First-principles data

Task: estimate the PBEsol result for tetragonal perovskite SRO (space group I4/mcm).
Answer: net moment 0.35 μB per atom
In the lab, SrRuO3 (orthorhombic distorted perovskite (GdFeO3 type), Pnma) shows a saturation moment per atom of 0.28 μB (high-field magnetization).

Task: estimate the LDA result for a Ru₃Co(001) slab (space group C2/m) (13.7-Å-thick slab).
Answer: net moment 0.12 μB per atom

Task: estimate the PBEsol result for Co₃AlFe₂ (space group P3̄m1).
Answer: net moment 1.61 μB per atom

Task: estimate the PBE result for a HfCoNiSi₂(100) slab (space group I4̄m2) (5.6-Å-thick slab).
Answer: net moment 0.03 μB per atom

Q: What does PBE give for a L10 NiAu(110) slab (6.3-Å-thick slab)?
A: The net moment is 0.26 μB per atom.

Q: What does r²SCAN give for BaSrCuO3 (space group Pmmn) (remark: doubtful)?
A: The net moment is 0.04 μB per atom.

Q: What does PBE+D3(BJ) give for an isolated sheet of ZrVSe₂Te₂ (space group Pm) (1-layer slab)?
A: The net moment is 0.23 μB per atom.

Task: estimate the PBEsol result for PdNi₃ (space group Pmmm).
Answer: net moment 0.56 μB per atom
As measured, Ni0.75Pd0.25 (alloy, Fm-3m) has a saturation moment per atom of 0.59 μB.

Task: estimate the PBEsol result for the (11-20) surface of Cs2TiPCl (space group P-6m2) (6.4 Å film).
Answer: net moment 0.13 μB per atom

Task: estimate the PBEsol result for the (100) surface of LaMnAs (space group P4/nmm) (8.0 Å film).
Answer: net moment 0.53 μB per atom

Q: What does PBEsol give for Fe2CoNi (space group Pmmm)?
A: The net moment is 1.77 μB per atom.

Task: estimate the LDA result for the (101) surface of ThCr2Si2-type SrCo2P2 (space group I4/mmm) (3.5 Å film).
Answer: net moment 0.29 μB per atom

Task: estimate the PBEsol result for a CrMnTe₂(112̄0) slab (space group P3̄m1) (4.1-Å-thick slab).
Answer: net moment 1.86 μB per atom

Task: estimate the LDA result for Heusler MnNi2Sb (space group Fm-3m).
Answer: net moment 0.99 μB per atom
Measurements on MnNi2Sb (Fm-3m) find a saturation moment per atom of 0.8175 μB (low-temperature magnetization).

Q: What does r2SCAN+rVV10 give for face-centered cubic nickel?
A: The net moment is 0.74 μB per atom.
In experiments on it, the saturation moment per atom is 0.61 μB (fcc, 298 K).

Task: estimate the HSE06 result for a sheet of VBr3 (space group R-3) (2 layers).
Answer: net moment 0.50 μB per atom

Task: estimate the PBEsol result for the (010) surface of orthorhombic CoTe2 (space group Pnnm) (9.4 Å film) (remark: doubtful).
Answer: net moment 0.02 μB per atom

Q: What does PBEsol give for a NiFe(101̄0) slab (space group R3̄m) (3.6-Å-thick slab)?
A: The net moment is 1.82 μB per atom.

Q: What does r2SCAN+rVV10 give for a Co₂Cu(001) slab (space group P2/m) (12.1-Å-thick slab)?
A: The net moment is 1.23 μB per atom.

Q: What does PBEsol give for a L11 NiCu(112̄0) slab (3.7-Å-thick slab) (remark: doubtful)?
A: The net moment is 0.24 μB per atom.

Q: What does PBE give for an iron monoboride(001) slab (space group Cmcm) (8.9-Å-thick slab)?
A: The net moment is 0.65 μB per atom.

Q: What does r²SCAN give for a HfFeGe(101̄0) slab (space group P6̄2m) (11.2-Å-thick slab) (remark: doubtful)?
A: The net moment is 0.58 μB per atom.

Q: What does r²SCAN give for a dicobalt silicide(100) slab (space group Pnma) (9.6-Å-thick slab)?
A: The net moment is 0.67 μB per atom.

Task: estimate the r²SCAN result for the (010) surface of Fe3Co (space group Cmmm) (6.0 Å film).
Answer: net moment 2.56 μB per atom

Task: estimate the LDA result for an isolated sheet of FeNiI₄ (space group P2₁/m) (1-layer slab).
Answer: net moment 1.00 μB per atom

Task: estimate the PBE result for an isolated sheet of VSn₂S₆ (space group C2/m) (2-layer slab).
Answer: net moment 0.11 μB per atom

Task: estimate the LDA result for VAsBr (space group P3m1).
Answer: net moment 0.23 μB per atom

Q: What does r²SCAN give for a LiMnAs(100) slab (space group P4/nmm) (3.8-Å-thick slab) (remark: not the ground state)?
A: The net moment is 1.26 μB per atom.

Task: estimate the PBEsol result for a Co₂Ni₂Cu(001) slab (space group Immm) (18.6-Å-thick slab).
Answer: net moment 0.90 μB per atom

Task: estimate the PBEsol result for IrFe2Ni (space group P4/mmm).
Answer: net moment 1.67 μB per atom

Q: What does PBEsol give for Cu2SiO4 (space group I41/amd)?
A: The net moment is 0.27 μB per atom.

Task: estimate the r²SCAN result for a (111) slab of gold (≈12 Å thick, Au → Ni substitution at the outermost Au sites).
Answer: net moment 0.32 μB per atom